DFT results

HSE06@PBE gives K2NaGaP2 (space group Ibam) (+3% uniaxial strain along [010], other dimensions held) a calculated Eg (direct) of 1.833 eV.

optB88-vdW gives corundum-type O3Ti2 (space group R-3c, no. 167) (remark: doubtful) a density of states N(E) averaged over approximately EF ± 0.2 eV of 0.397 states/eV per atom.

DFT-r2SCAN gives ordered NiSn0.75Si0.25 (space group Pm, no. 6) (biaxially strained by -1.5% in the (010) plane) a density of states N(E) averaged over approximately EF ± 0.2 eV of 0.295 states/eV per atom, a strain energy per atom of 2.823 meV/atom and a half-trace of the in-plane stress tensor (compression negative) of -1.501 GPa.

r²SCAN+rVV10 predicts that Al7Nb3Ni2 (space group Fmmm, no. 69) (remark: doubtful: it includes the strain energy of another functional's geometry) has a heat of formation of -0.24 eV per atom.

PET-OMat-S (machine-learned potential) gives ordered CdS0.5Se0.5 (space group P4/mmm, no. 123) a V/N of 22.3 Å^3/atom.

DFT-HSE06 gives NbO6RuSr2 (space group P4/mmm, no. 123) a highest spin magnetic moment among all atomic sites of 0.854 μ_B.

DFT-PBE gives C2K2Pt (space group P-3m1, no. 164) (biaxially strained by -1% in the (0001) plane) an a-axis lattice constant of 5.136 angstrom, a length of lattice vector c of 5.227 angstrom, a theoretical density of 4.135 g/cm3, an average nearest-neighbor distance of 2.110 angstrom, a shortest Pt–neighbor distance in the first coordination shell of 1.976 angstrom and a longest center-to-vertex distance in the Pt coordination polyhedron of 1.976 angstrom. Experimentally, unstrained C2K2Pt (P-3m1) has a = 5.094, c = 5.227 Å (4 K, neutron powder diffraction).

LAK gives GeSiW (space group Amm2, no. 38) (+1% uniaxial deformation along [010]) (remark: doubtful) a density of states N(E) averaged over approximately EF ± 0.4 eV of 0.117 states/eV per atom.

r²SCAN+D3(BJ) gives Mo4SSe7 (space group Pm) (+1% uniaxial strain along [100]) an a-axis lattice constant of 5.744 angstrom, a unit cell dimension b of 3.276 angstrom, a length of lattice vector c of 12.93 angstrom, a theoretical density of 6.611 g/cm3, an average nearest-neighbor distance of 2.495 angstrom and a shortest Mo–neighbor distance in the first coordination shell of 2.413 angstrom.

HSE03 predicts that O2SeY2 (space group P-3m1, no. 164) has a calculated Eg (direct) of 3.236 eV.

revPBE predicts that AsBi (space group P6_3/mmc, no. 194) has a heat of formation of 0.09 eV per atom.

CHGNet 0.3.0 (machine-learned potential) predicts that ordered SrZr0.5Ti0.5O3 (space group I4/m, no. 87) ([100], [001] shear strain component = +1.8%) has a strain energy per atom of 0.748 meV/atom and a shearing stress of 1.055 GPa.

DFT-PBE gives beta-Ge3N4 (biaxially strained by +1% in the (0001) plane) a half-trace of the in-plane stress tensor (compression negative) of 3.824 GPa.

DFT-PBE predicts that fluorite-type F2Sr (biaxially strained by -0.5% in the (110) plane) has a minimum optical phonon frequency ω_min at the Γ point (imaginary modes negative) of 195.2 cm^-1 and an ε∞ (isotropic average) of 2.219. Measurements on unstrained F2Sr (fluorite, Fm-3m) find an electronic permittivity of 2.08.

DFT-PBEsol predicts that O6PbSn2Sr (space group P4/mmm, no. 123) has a Hill-averaged shear modulus GH of 89.92 GPa, a polycrystalline Young's modulus (Hill) of 227.1 GPa, a stiffness matrix element C11 of 299.0 GPa, a stiffness matrix element C12 of 90.19 GPa and a stiffness matrix element C13 of 89.77 GPa.

MACE-MPA-0 (machine-learned potential) gives NbPb2Se6Sn (space group P4/mmm, no. 123) a minimum optical phonon frequency ω_min at the Γ point (imaginary modes negative) of -110.2 cm^-1.

DFT-HSE06 predicts that ordered GeS0.25Se0.75 (space group Pm, no. 6) has a calculated bandgap energy of 1.35 eV. In experiments on GeS0.25Se0.75 (alloy, Pnma), the band gap is 1.27 eV (nanostructure, diffuse reflectance).

PET-OMat-S (machine-learned potential) predicts that HfS8Sn3 (space group R-3m, no. 166) has a V/N of 24.2 Å^3/atom.

PET-MAD-S 1.6 (machine-learned potential) predicts that wurtzite AlN has a V/N of 10.4 Å^3/atom. Experimentally, it has a volume of 10.43 Å³/atom (diffraction).

RPBE predicts that a sheet of Bi2Se3 has an ionization potential of 5.56 eV.

DFT-PBEsol predicts that ordered Zn0.5Cd0.5SiO3 (space group Cm, no. 8) (biaxially strained by -1.5% in the (010) plane) has a longest center-to-vertex distance in the Zn coordination polyhedron of 1.958 angstrom and a strain perpendicular to the (010) plane of 1.013 %.

DFT-PBE predicts that BaPtSi (space group P2_13, no. 198) has a heat of formation of -0.93 eV per atom.

DFT-PBE predicts that ordered Ge0.5Si2.5N4 (space group Pm, no. 6) (+2% uniaxial deformation along [100]) has a longest center-to-vertex distance in the N coordination polyhedron of 1.856 angstrom and a mean transverse strain ε_trans of -0.529 %.

PBE+U predicts that Sr3Cr2O6 (space group R-3c) has a V/N of 13.6 Å^3/atom.